| compound | space group | system | lab value | method | remark | result |
|---|---|---|---|---|---|---|
| TiBr3 | - | sheet, +0.75% biaxial strain in its plane | - | PBEsol | - | maximum site-projected spin moment 0.744 μB; E(ε) − E(0) 0.254 meV/atom; mean in-plane stress (σxx + σyy)/2 (negative in compression) 0.263 N/m |
| Cd1 O2 Sn1 | #129 | external pressure of 2 GPa | - | GLLB-SC | - | hole effective mass (harmonic mean over directions) 0.746 m0 |
| Co3 Fe2 Pt3 | #99 | - | - | PBEsol | - | DOS within ~0.2 eV of EF 0.831 states/eV per atom; spin polarisation near the Fermi level -35.86 %; maximum site-projected spin moment 2.900 μB |
| cubic calcium titanium trioxide | #221 | - | - | LDA | - | lowest zone-center optical phonon frequency (negative if imaginary) -146.9 cm^-1 |
| BeAu4O6 | R-3m | - | - | rSCAN | - | computed direct band gap 0.692 eV |
| La1 Rh1 Si3 | #107 | - | a = 4.269, c = 9.836 Å (BaNiSn3-type tetragonal, 300 K, powder X-ray diffraction) | PBEsol | - | ρ_calc 6.149 g/cm^3; mean distance to the closest neighbouring atom 2.520 Å; lattice parameter along the a axis 4.240 Å; unit cell dimension c 9.796 Å; mean distance between the Si site and its first-shell neighbors 2.463 Å |
| Mo1 Ta2 W2 | #42 | -2.4% axial strain in the [001] direction | - | PBEsol | - | largest Ta–ligand distance in the first coordination shell 3.261 Å; mean transverse strain ε_trans 0.826 % |
| hcp nickel | #194 | - | - | PW91 | doubtful: it includes the strain energy of another functional's geometry | total energy with respect to the face-centered cubic phase 27.99 meV/atom |
| L12 Ni3Fe | Pm-3m | +1% uniaxial strain along [001] | - | EAM (force field) | - | E(ε) − E(0) 0.764 meV/atom; longitudinal stress in uniaxial tension (+) or compression (−) 2.383 GPa |
| Al7 Co3 Ti6 | #25 | - | - | r²SCAN | - | magnetization M 0.4 Bohr magnetons per atom |
| AuCu9Ga2 | P3m1 | +0.8% biaxial strain in the (0001) plane | - | AM05 | doubtful | DOS within ~0.4 eV of EF 0.318 states/eV per atom |
| S1 Se1 Ti1 | - | atomically thin sheet, same cell size and shape as MoSSe | - | PBEsol | doubtful | electron work function 5.7 eV |
| SnPt3Se8 | C2/m | +2% biaxial strain in the (100) plane, other dimensions held | - | PBE+D3(BJ) | - | DOS within ~0.4 eV of EF 0.230 states/eV per atom; E(ε) − E(0) 10.87 meV/atom; mean in-plane stress σ∥ (positive = tensile) 3.985 GPa |
| TaSbO5 | I4mm | - | - | PBE | - | enthalpy of formation -1.9 eV atom⁻¹ |
| Ge1 O8 Si1 Sn2 | #47 | under biaxial strain of +1% in the (001) plane, other dimensions fixed | - | rigid-ion Morse (force field) | - | E(ε) − E(0) 4.056 meV/atom; mean in-plane stress σ∥ (positive = tensile) 6.087 GPa |
| ZrTe2 | - | sheet, +1.5% biaxial strain in its plane | - | PBE | doubtful | E(ε) − E(0) 2.337 meV/atom |
| Ba2 O6 Ti1 Zr1 | #225 | under biaxial strain of +1.5% in the (001) plane, other dimensions fixed | - | PBEsol | - | E(ε) − E(0) 7.051 meV/atom; mean in-plane stress σ∥ (positive = tensile) 5.712 GPa |
| As4 Ca1 Cr4 Rb1 | #123 | - | - | PBE | - | average volume per atom 22 Å³ per atom |
| Co2 Fe2 Mn1 Ni7 | #38 | - | - | PBEsol | - | computed energy band gap 0.0 eV |
| WMoO6 | P6/mmm | - | - | PET-OMat-S (machine-learned potential) | - | compression modulus 161 GPa |
| titanium orthosilicate | #65 | same cell size and shape as GeSiO4 | - | GW (G0W0@PBE) | - | computed direct band gap 2.997 eV |
| As2 Ge2 Te5 | #164 | biaxial ε∥ = +2.4%, (0001) plane | - | rev-vdW-DF2 | doubtful: the gap is so narrow that the bands may be crossed or inverted | computed direct band gap 0.152 eV |
| D022 titanium trialuminide | - | biaxial ε∥ = -3%, (001) plane | - | LDA | - | DOS within ~0.2 eV of EF 0.370 states/eV per atom; mean carrier speed at the Fermi energy 5.150 10⁵ m/s |
| Cd3CTe | Pmmm | - | - | PBE | doubtful | lattice parameter b 4.359 Å |